First-principles data

Ti<sub>3</sub>S<sub>2</sub> (R32) by DFT-LDA (remark: doubtful) => electronic density of states near the Fermi level (within about 0.2 eV) 0.532 states/eV per atom
YHf<sub>2</sub>Zr (P-6m2), at 1 GPa by vdW-DF-C09 => electronic density of states near the Fermi level (within about 0.2 eV) 0.901 states/eV per atom, average Fermi velocity 2.714 10⁵ m/s
AuAg<sub>7</sub>InSn (Pm), +1.6% uniaxial strain along [001] by DFT (r2SCAN) => electronic density of states near the Fermi level (within about 0.2 eV) 0.294 states/eV per atom, strain energy 0.681 meV atom⁻¹, σ (uniaxial, tension positive) 0.725 GPa
AgInSn (I4mm) by LDA (VWN) (remark: doubtful) => electronic density of states near the Fermi level (within about 0.2 eV) 0.466 states/eV per atom, average Fermi velocity 10.51 10⁵ m/s
InAl<sub>2</sub>As<sub>2</sub>Bi (P3m1), on the lattice of InAl2As2Sb by DFT (r2SCAN) => electronic density of states near the Fermi level (within about 0.2 eV) 0.107 states/eV per atom, G<sub>H</sub> 25.68 GPa, modulus of elasticity (Hill average) 67.59 GPa, elastic modulus C<sub>11</sub> 96.15 GPa, elastic modulus C<sub>12</sub> 42.71 GPa, elastic modulus C<sub>13</sub> 38.16 GPa
CrMoN2 (Pmm2), -1.5% biaxial strain in the (001) plane, other dimensions held by vdW-DF-cx => electronic density of states near the Fermi level (within about 0.2 eV) 0.590 states/eV per atom, average Fermi velocity 3.692 10⁵ m/s, strain energy 12.60 meV atom⁻¹, avg. in-plane stress (+ = tension) -15.54 GPa
delta-tantalum mononitride (Fm-3m) by DFT (r2SCAN) => electronic density of states near the Fermi level (within about 0.2 eV) 0.390 states/eV per atom, average Fermi velocity 10.28 10⁵ m/s
Sn (Fm-3m), +2.4% uniaxial strain along [111] by DFT-LDA => electronic density of states near the Fermi level (within about 0.2 eV) 0.508 states/eV per atom, average Fermi velocity 15.57 10⁵ m/s
ordered Zr<sub>0.25</sub>Ti<sub>0.75</sub>Si<sub>0.75</sub>Ge<sub>0.25</sub> (Pm), on the lattice of NbTi3Si3Ge by r2SCAN+SOC => electronic density of states near the Fermi level (within about 0.2 eV) 0.280 states/eV per atom
Cu (Fm-3m) by DFT (r2SCAN) => electronic density of states near the Fermi level (within about 0.2 eV) 0.283 states/eV per atom, average Fermi velocity 11.53 10⁵ m/s, G<sub>H</sub> 57.02 GPa, modulus of elasticity (Hill average) 152.9 GPa, elastic modulus C<sub>11</sub> 198.0 GPa, elastic modulus C<sub>12</sub> 141.8 GPa; vs experiment: shear modulus = 48.3 GPa (293 K, isotropic aggregate), Young's modulus = 129.8 GPa (298 K, OFHC grade), C11 = 168.4 GPa (fcc), C12 = 120.9 GPa (fcc, 300 K, electromagnetic acoustic resonance)
RuNiGaAl (P4mm), -2% biaxial strain in the (001) plane by DFT (PBEsol) => electronic density of states near the Fermi level (within about 0.2 eV) 0.357 states/eV per atom, average Fermi velocity 5.286 10⁵ m/s, strain energy 10.09 meV atom⁻¹, avg. in-plane stress (+ = tension) -6.456 GPa
TaVCo4 (F-43m) by DFT (PBE) => electronic density of states near the Fermi level (within about 0.2 eV) 1.756 states/eV per atom, maximum local spin moment 0.000 Bohr magnetons, spin polarisation near the Fermi level -10.30 %
NbTi<sub>3</sub>Si<sub>2</sub>Ge<sub>2</sub> (Pmmm), +1.5% shear strain between [001] and [010] by DFT (PBEsol) => electronic density of states near the Fermi level (within about 0.2 eV) 0.612 states/eV per atom, strain energy 0.089 meV atom⁻¹, stress in shear 0.111 GPa
CdI2-type iridium ditelluride, +1.5% biaxial strain in the (11-20) plane by rev-vdW-DF2 => electronic density of states near the Fermi level (within about 0.2 eV) 0.661 states/eV per atom, average Fermi velocity 4.835 10⁵ m/s, strain energy 2.721 meV atom⁻¹, avg. in-plane stress (+ = tension) 1.114 GPa
HfTe2 (P-3m1), at 8 GPa by r2SCAN+rVV10 => electronic density of states near the Fermi level (within about 0.2 eV) 0.260 states/eV per atom, average Fermi velocity 5.924 10⁵ m/s
CuBiOTe (P4/nmm), -1% biaxial strain in the (100) plane by optB88-vdW => electronic density of states near the Fermi level (within about 0.2 eV) 0.070 states/eV per atom